{"compound": "LiBC (lithium borocarbide)", "space_group": "F-43m", "method": "HSE06", "volume [Å³ per atom]": 6.2}
{"compound": "KBaRh4As4", "space_group": "Cmmm", "method": "r²SCAN", "bulk modulus [GPa]": 69}
{"compound": "Hg4CdO5", "space_group": "Imm2", "method": "r²SCAN", "electronic permittivity by r2SCAN": 5.75}
{"compound": "Fe3V3O10", "space_group": "P1", "method": "r²SCAN+U", "volume [Å³ per atom]": 10.3}
{"compound": "LiPrOSe", "space_group": "P4/nmm", "method": "PBE", "volume [Å³ per atom]": 18.9}
{"compound": "NiRh", "space_group": "P-6m2", "method": "r²SCAN", "largest atomic moment [μB]": 1.05, "magnetisation [T]": 0.84, "size of the spin polarisation at Fermi level [%]": 66, "lead of parallel spins over the best other order [meV per magnetic atom]": 72.8}
{"compound": "LiGaS2 (lithium thiogallate)", "space_group": "Pmc2_1", "method": "HSE06", "calculated band gap [eV]": 3.40, "experimental value": "LiGaS2 (Pna21): band gap 3.93 eV (300 K, optical absorption)"}
{"compound": "BaSn(SO4)2", "space_group": "P1", "system": "non-spin-polarized", "method": "PBE", "formation energy [eV per atom]": -1.78}
{"compound": "Th2Co2AlC", "space_group": "Immm", "method": "r²SCAN", "density [g/cm³]": 9.39, "energy above competing phases [meV/atom]": 65, "cohesive energy [eV/atom]": 5.74, "states at Fermi level [per eV per atom]": 0.59}
{"compound": "TlLuO2", "space_group": "R-3m", "method": "HSE06", "formation energy [eV per atom]": -2.36}
{"compound": "Li2SiO3 (lithium metasilicate)", "space_group": "Cmc2_1", "method": "PBE", "density [g/cm³]": 2.46, "energy above competing phases [meV/atom]": -39, "cohesive energy [eV/atom]": 5.39, "experimental value": "density 2.52 g/cm³ (298 K)"}
{"compound": "CsFeS2", "space_group": "I-42d", "method": "PBE", "magnetic moment [μB per atom]": 0.00}
{"compound": "Ga3O3(PO4)", "space_group": "R3m", "method": "PBE", "magnetic moment [μB per atom]": 0.00}
{"compound": "Zr6HgCd", "space_group": "P4/mmm", "method": "r²SCAN+rVV10", "magnetic moment [μB per atom]": 0.00}
{"compound": "CuFe3O6", "space_group": "R32", "method": "HSE06", "calculated band gap [eV]": 1.84}
{"compound": "MgGeTeO6", "space_group": "P312", "method": "r²SCAN", "volume [Å³ per atom]": 10.8}
{"compound": "CdNiF6", "space_group": "R-3", "method": "r²SCAN", "volume [Å³ per atom]": 12.2}
{"compound": "MoNICl2", "space_group": "P-1", "method": "an optimally tuned hybrid (PBE-based, with a spin-orbit correction)", "calculated excess of the least direct gap over the band gap, by the optimally tuned hybrid [eV]": 0.00}
{"compound": "KNa2MnF6", "space_group": "P-1", "method": "r²SCAN+U", "remark": "the magnetic order is undecided", "magnetic moment [μB per atom]": 0.40}
{"compound": "CsNbMo2S6", "space_group": "Pmm2", "method": "r²SCAN+rVV10", "shear modulus [GPa]": 21, "Young's modulus [GPa]": 53}
{"compound": "LiMg2AlF8", "space_group": "P312", "system": "gap: HSE06, wavelength: 200, thickness: 500", "method": "r²SCAN", "calculated Kane energy of the transition across the least direct gap [eV]": 2.75}
{"compound": "K3RuO3", "space_group": "Cmcm", "method": "r²SCAN", "volume [Å³ per atom]": 19.7}
{"compound": "Sr2AlUO6", "space_group": "P2_1/c", "method": "r²SCAN", "calculated least direct gap [eV]": 2.12}
{"compound": "MoBe12", "space_group": "I4/mmm", "method": "r²SCAN", "density [g/cm³]": 3.11, "energy above competing phases [meV/atom]": -25, "cohesive energy [eV/atom]": 4.07, "states at Fermi level [per eV per atom]": 0.12, "experimental value": "density 3.03 g/cm³ (theoretical density)"}
{"compound": "BaLuScO4", "space_group": "Cmcm", "method": "HSE06", "calculated band gap [eV]": 5.05}
{"compound": "MnFeSi2N4", "space_group": "P2_1", "method": "r²SCAN", "largest atomic moment [μB]": 3.84, "magnetisation [T]": 0.00, "lead of parallel spins over the best other order [meV per magnetic atom]": -283}
{"compound": "MgMn(HF2)2F2", "space_group": "P2_1/c", "method": "r²SCAN+U", "remark": "the magnetic order is undecided", "largest atomic moment [μB]": 4.11, "magnetisation [T]": 0.00, "lead of parallel spins over the best other order [meV per magnetic atom]": 0.0}
{"compound": "CdAl2SeS3", "space_group": "Pc", "method": "HSE06", "calculated band gap [eV]": 3.76}
{"compound": "MgTiSeCl3", "space_group": "P3m1", "method": "r²SCAN+U+rVV10", "calculated least direct gap [eV]": 1.21}
{"compound": "Na5TlS4", "space_group": "P2_12_12", "method": "r²SCAN", "density [g/cm³]": 3.01, "energy above competing phases [meV/atom]": 29, "cohesive energy [eV/atom]": 2.98}
{"compound": "SrPdZrSe3", "space_group": "Cmcm", "method": "optB86b-vdW", "magnetic moment [μB per atom]": 0.00}
{"compound": "Ra2BN2H", "space_group": "Cmcm", "method": "r²SCANh", "formation energy [eV per atom]": -0.92}